DFT results

We ran MACE-MPA-0 (machine-learned potential) on NaCl-type thorium monoantimonide and found that its formation energy is -0.91 eV per atom.
When ZnCd<sub>2</sub>SeTe<sub>2</sub> (Imm2, no. 44) is calculated with r2SCAN, the formation energy is -0.61 eV per atom.
We ran r2SCAN on orthorhombic tin selenide (Pnma, no. 62) (remark: doubtful: it includes the strain energy of another functional's geometry) and found that its formation energy is -0.44 eV per atom. In experiments on it, the formation enthalpy is -88.7 kJ/mol.
We ran PBEsol on Sr<sub>2</sub>K<sub>5</sub>P<sub>3</sub> (I4/mmm, no. 139) and found that its formation energy is -0.59 eV per atom.
We ran PBE+rVV10L on PdFeZrSi<sub>2</sub> (I-4m2, no. 119) (remark: doubtful: it includes the strain energy of another functional's geometry) and found that its formation energy is -0.70 eV per atom.
When alumina (R-3, no. 148) is calculated with r2SCAN+D4 (remark: doubtful: it includes the strain energy of another functional's geometry), the formation energy is -3.28 eV per atom. Measurements on Al2O3 (corundum, R-3c) find a formation enthalpy of -1670 kJ/mol (293 K).
When TlAgTe (Pnma, no. 62) is calculated with SevenNet-0 (machine-learned potential), the formation energy is -0.25 eV per atom. Experimentally, it has a formation enthalpy of -62.8 kJ/mol (298 K, EMF).
We ran WC on TiZrBa<sub>2</sub>O<sub>6</sub> (Fm-3m, no. 225) and found that its formation energy is -3.30 eV per atom.